DFT results

NiCuZn2 (P4/mmm)
functional: r²SCAN
net moment: 0.00 μB per atom

cubic La-Mg-Pd compound LaMgPd₂ (Fm3̄m)
functional: GGA-PBE
energy of formation: -0.67 eV per atom

rhombohedral caesium hexachlorotantalate (CsTaCl₆) (R3̄)
functional: GGA-PBE
volume: 33.9 Å³ per atom

cubic barium bismuth manganese oxide Ba₂BiMnO₆ (Fm3̄m)
functional: r²SCAN
density: 7.54 g/cm³
energy above competing phases: 69 meV/atom
cohesive energy: 4.90 eV/atom
states at Fermi level: 0.12 per eV per atom

YbCu2O2 (I41/amd)
functional: r²SCAN
density: 8.51 g/cm³
energy above competing phases: 381 meV/atom
cohesive energy: 4.60 eV/atom
states at Fermi level: 0.31 per eV per atom

rhombohedral Cs₃SbS₃ (R3m)
functional: r²SCAN
energy of formation: -1.13 eV per atom

Ti5InC4 (R3m)
functional: r²SCAN
density: 5.52 g/cm³
energy above competing phases: 18 meV/atom
cohesive energy: 6.53 eV/atom
states at Fermi level: 0.18 per eV per atom

BaCu2TiSe4 (Pma2)
functional: HSEsol
net moment: 0.00 μB per atom

monoclinic strontium lanthanum chromium arsenide SrLaCr₂As₄ (P2₁/m)
functional: GGA-PBE
net moment: 0.00 μB per atom

hexagonal cobaltous oxide (CoO) (P6₃/mmc)
functional: r²SCAN+U
theoretical least direct gap: 2.99 eV

orthorhombic iron gallium oxide Fe₃GaO₆ (Ima2)
functional: r²SCAN+U
largest atomic moment: 3.96 μB
magnetisation: 1.07 T
lead of parallel spins over the best other order: -113 meV per magnetic atom

tetragonal titanium nickel phosphide TiNi₃P (P4/nmm)
functional: r²SCAN+rVV10
remark: the magnetic order is undecided
largest atomic moment: 0.47 μB
magnetisation: 0.00 T
size of the spin polarisation at Fermi level: 0.0 %
lead of parallel spins over the best other order: -2 meV per magnetic atom

cubic zirconium manganese nitride Zr₃MnN (Pm3̄m)
functional: r²SCAN
largest atomic moment: 4.15 μB
magnetisation: 0.44 T
size of the spin polarisation at Fermi level: 42 %
lead of parallel spins over the best other order: 14 meV per magnetic atom

orthorhombic uranium nickel silicide UNiSi (Pnma)
functional: r²SCAN
largest atomic moment: 0.45 μB
magnetisation: 0.00 T
size of the spin polarisation at Fermi level: 0.0 %
lead of parallel spins over the best other order: -14 meV per magnetic atom

tetragonal thallium barium selenide TlBaSe₂ (I4̄2m)
functional: r²SCAN+rVV10
volume: 29.9 Å³ per atom

trigonal barium iridium tantalum selenide Ba₂IrTaSe₆ (P3̄m1)
functional: HSE
theoretical least direct gap: 1.11 eV

monoclinic Na₄VO₄F (P2₁)
functional: r²SCAN
volume: 14.8 Å³ per atom

tetragonal Ca-Au-Ga-Al compound CaAu₂GaAl (P4/nmm)
functional: r²SCAN
shear modulus: 27 GPa
Young's modulus: 73 GPa

MnO2 (Pbcn)
functional: r²SCAN+U
largest atomic moment: 2.51 μB
magnetisation: 0.00 T
lead of parallel spins over the best other order: -12.7 meV per magnetic atom
experiment: MnO2 (rutile, P42/mnm): ordered moment 2.34 μB (for Mn, neutron scattering)

V5O4H(OH) (Cm)
functional: r²SCAN+U+rVV10
volume: 9.8 Å³ per atom

RbMnTe2 (I-4m2)
functional: r²SCAN+rVV10
energy of formation: -0.73 eV per atom

ZnHfO2F2 (P2/c)
functional: G0W0 with spin-orbit coupling
theoretical band gap: 6.69 eV

NbVB4 (P6/mmm)
functional: r²SCAN
bulk modulus: 295 GPa

tetragonal tantalum orthoborate (TaBO₄) (I4₁/a)
functional: GGA-PBE
net moment: 0.00 μB per atom

tetragonal rubidium nickel selenide Rb₂Ni₅Se₅ (I4/m)
functional: r²SCAN
density: 5.38 g/cm³
energy above competing phases: 49 meV/atom
cohesive energy: 3.70 eV/atom
states at Fermi level: 0.67 per eV per atom

orthorhombic KSi₂O₃N (Ama2)
functional: GGA-PBE
density: 2.65 g/cm³
energy above competing phases: 10 meV/atom
cohesive energy: 5.70 eV/atom

monoclinic Cu₂AlBS₄ (Pc)
functional: HSE
theoretical band gap: 3.29 eV

trigonal magnesium manganese arsenide MgMn₂As₂ (P3̄m1)
functional: HSE
theoretical least direct gap: 1.78 eV
density: 4.68 g/cm³

cubic Ti-Mn-Fe compound Ti₂MnFe (Fm3̄m)
functional: r²SCAN
remark: the magnetic order is undecided
largest atomic moment: 2.65 μB
magnetisation: 0.40 T
size of the spin polarisation at Fermi level: 46 %
lead of parallel spins over the best other order: -0.8 meV per magnetic atom

orthorhombic TaBS (Cmcm)
functional: r²SCAN+rVV10
density: 9.10 g/cm³
energy above competing phases: 404 meV/atom
cohesive energy: 6.54 eV/atom
states at Fermi level: 0.38 per eV per atom

orthorhombic lithium copper manganese sulfide LiCuMnS₂ (Pccm)
functional: r²SCAN
spin polarisation of a current along its best direction: 0.0 %
largest altermagnetic splitting: 0.00 eV
mean altermagnetic splitting: 0.000 eV

Cs2NiO3 (Cmcm)
functional: r²SCAN+U
density: 4.93 g/cm³
energy above competing phases: 92 meV/atom